Within r2SCAN+rVV10, I2 La2 O8 Ti3 (Pbcn) is found to have an energy of formation of -3.18 eV/atom.

In1 Mo1 Zr2 (Fm-3m) was studied in r²SCAN (remark: the crystal is unstable), where its energy given off on taking up H2 equals 3.41 eV per molecule.

lithium monophosphide (P2₁/c) was studied in HSE06, where its calculated least direct gap equals 1.80 eV.

Within r²SCAN, L10 FeNi is found to have a largest atomic moment of 2.95 μB, a magnetisation of 1.84 T, a size of the spin polarisation at Fermi level of 55 % and a lead of parallel spins over the best other order of 135.8 meV per magnetic atom. When FeNi (alloy, Fm-3m) is measured, the ordered moment is 2.6 μB (for Fe, neutron diffuse scattering). When FeNi (Fm-3m) is measured, the saturation magnetisation is 1.6 T (nominal composition, typical value).

2H-SnS2 (P-3m1) was studied in r2SCAN+rVV10, where its volume equals 23.1 Å³/atom.

Within r²SCAN, Ba5 S8 Y3 (R-3m) is found to have a shear modulus of 36 GPa and a Young's modulus of 90 GPa.

Within r²SCAN, Ba1 In2(011) surface (Imma) is found to have a work function of 2.70 eV.

Al2 B2 Ca1 O7 (R-3c) was studied in r²SCAN, where its bulk modulus equals 110 GPa.

Within r2SCAN+rVV10, Au4 F5 Li1(112) surface (I4) (remark: perhaps lowered by a distortion) is found to have a surface energy of 0.32 J/m2.

Au2 Sc2 Sn1 (P4/mbm) was studied in r²SCAN, where its volume equals 20.4 Å³/atom.

Within r2SCAN+rVV10, Al1 Li1 S4 Sn1 (I-4) is found to have an energy of formation of -1.02 eV/atom.

layered lithium niobite was studied in HSE06, where its calculated least direct gap equals 2.44 eV, its density equals 5.81 g/cm³ and its energy above competing phases equals -118 meV/atom.

Within r2SCAN+rVV10, the (001) surface of CaB2C2 (I4/mcm) is found to have a work function of 1.72 eV.

Li1 Rh1 (P-6m2) was studied in r²SCAN, where its density equals 6.93 g/cm³, its energy above competing phases equals -2 meV/atom and its states at Fermi level equals 0.54 per eV per atom.

Within the RPA on the bulk modulus (on r2SCAN's orbitals), As3 In5 S3 (Pmm2) is found to have a bulk modulus by the RPA of 36.7 GPa.

Within r²SCAN, the (110) surface of Li2PbO3 (C2/c) is found to have a surface energy of 0.78 J/m2.